Task: estimate the WC result for Sn3PbTe4 in Pm-3m.
Answer: formation energy -0.33 eV/atom

Q: What does PBEsol give for Sc3HgGa2 in P4/mmm?
A: The formation energy is -0.61 eV/atom.

Task: estimate the PBEsol result for Ti3MoSi2 in Fmm2 (+2% uniaxial strain along [010]).
Answer: density of states within about 0.2 eV of the Fermi level 0.786 states/eV per atom, energy relative to the unstrained cell 5.310 meV/atom and uniaxial stress, positive in tension 5.552 GPa

Q: What does MS-PBEl give for CdGaSbS in R3m (under biaxial strain of -2.4% in the (11-20) plane, other dimensions fixed)?
A: The energy relative to the unstrained cell is 12.91 meV/atom and the mean in-plane stress, positive in tension is -3.263 GPa.

Task: estimate the EAM (force field) result for Mo6PtCu in Pm-3.
Answer: lowest optical phonon at the zone centre (negative if imaginary) 104.9 cm⁻¹

Q: What does PBEsol give for InGa3BAs5 in R3m?
A: The volume is 21.9 Å³/atom.

Task: estimate the HSE06 result for MgCu2SbS4 in I-42m.
Answer: density of states within about 0.2 eV of the Fermi level 0.353 states/eV per atom

Q: What does vdW-DF-cx give for Cd2Cu2SiGe in P-6m2?
A: The computed band gap is 0.00 eV.

Q: What does SevenNet-l3i5 (machine-learned potential) give for TiW2 in Fd-3m?
A: The volume is 17.4 Å³/atom.

Task: estimate the PBEsol result for SnSi4 in C2/m.
Answer: lowest optical phonon at the zone centre (negative if imaginary) 60.11 cm⁻¹, mean lattice thermal conductivity at 300 K 30.67 W/(m K) and mean lattice thermal conductivity at 300 K with a single isotope of each element 32.78 W/(m K)

Q: What does DD-r2SCANH give for SbS2 in C2/m (ε_biax = +1% in the (001) plane)?
A: The computed smallest direct gap is 1.397 eV.

Q: What does optB86b-vdW give for elemental ruthenium (Ru) in R-3m?
A: The volume is 13.6 Å³/atom.
As measured, Ru (P63/mmc) has a volume of 13.57 Å³/atom (diffraction).

Q: What does HSEsol give for La3Ga2 in I4/mmm (ε_biax = -3% in the (001) plane) (remark: doubtful: it relaxed to a cell whose proportions differ from the given one's by over 8%)?
A: The lowest optical phonon at the zone centre (negative if imaginary) is 47.59 cm⁻¹.

Task: estimate the GW (G₀W₀@r2SCAN) result for ordered In0.5Al0.5N in P3m1 (ε_biax = +1% in the (11-20) plane).
Answer: computed smallest direct gap 2.002 eV
As measured, In0.5Al0.5N (alloy, wurtzite, P63mc) has an optical gap of 2.56 eV (film, sputtered on sapphire, degenerate n-type 10^20-10^21 cm-3, Burstein-Moss shifted).

Q: What does r2SCAN give for NbAu2 in P6/mmm (at a pressure of 12 GPa)?
A: The density of states within about 0.2 eV of the Fermi level is 0.270 states/eV per atom and the mean Fermi velocity is 6.999 10⁵ m/s.

Task: estimate the PET-OMat-S (machine-learned potential) result for WRu in P-1.
Answer: formation energy 0.07 eV/atom

Task: estimate the rVV10 result for AsNS2F6 in C2/m (at a pressure of 0.5 GPa) (remark: without LO-TO splitting).
Answer: highest zone-center phonon frequency 1471 cm-1

Task: estimate the MACE-MPA-0 (machine-learned potential) result for Zr3PdZn2 in P4/mmm.
Answer: elastic constant C44 56.60 GPa and Poisson's ratio (Hill average) 0.347

Q: What does PBEsol give for CuAg2Sn in I4/mmm (remark: without LO-TO splitting)?
A: The highest zone-center phonon frequency is 162 cm-1.

Task: estimate the PBEsol result for Ga4As2PSb in I-4.
Answer: volume 23.3 Å³/atom

Q: What does RPA@r2SCAN give for NaAlSe2 in P-3m1?
A: The formation energy is -1.26 eV/atom.

Task: estimate the PBEsol result for LaAlTa2O8 in Imm2.
Answer: lowest optical phonon at the zone centre (negative if imaginary) 36.26 cm⁻¹, mean electronic relative permittivity 4.808 and long-wavelength refractive index (mean over directions) 2.193

Q: What does PBEsol give for K2SrSnTe4 in I-42m (-1.5% strain applied along the [100] axis) (remark: without LO-TO splitting)?
A: The highest zone-center phonon frequency is 175 cm-1.

Task: estimate the HSE06 result for BeAg2GeTe3Se in P1 (ε_biax = +1.5% in the (001) plane) (remark: without LO-TO splitting).
Answer: highest zone-center phonon frequency 464 cm-1

Task: estimate the optB86b-vdW result for Mg2CdSe2Te in Cmc2_1.
Answer: mean electron effective mass 0.16 m_e

Q: What does r2SCAN+D4 give for Rb3KCu4O4 in Imm2?
A: The volume is 22.7 Å³/atom.

Q: What does optB88-vdW give for MgCdZn2Se4 in R3m (remark: doubtful: it includes the strain energy of another functional's geometry)?
A: The formation energy is -0.82 eV/atom.

Q: What does r2SCAN give for LuTeF in R-3m?
A: The volume is 23.1 Å³/atom.

Task: estimate the r2SCAN result for FrTl2NbSeS3 in Cm.
Answer: hole mass (harmonic mean over directions) 0.997 m_e, highest zone-centre vibration of the computed cell 430.3 cm⁻¹ and energy of mixing from FrTl2NbS4 and FrTl2NbSe4 in the I-42m structure -8.452 meV/atom

Task: estimate the MACE-MPA-0 (machine-learned potential) result for BeHgMgTe3 in Imm2.
Answer: formation energy -0.42 eV/atom

Q: What does PET-OMAD-S (machine-learned potential) give for Cu2HgIn2S5 in Cm?
A: The shear modulus (Hill average) is 21.06 GPa, the Young's modulus (Hill average) is 57.28 GPa, the Poisson's ratio (Hill average) is 0.360, the longitudinal speed of sound in a polycrystal is 4.180 km/s, the transverse speed of sound in a polycrystal is 1.954 km/s and the elastic Debye temperature is 235.2 K.

Q: What does r2SCAN give for Cu8Ag in I4/mmm?
A: The density of states within about 0.2 eV of the Fermi level is 0.290 states/eV per atom.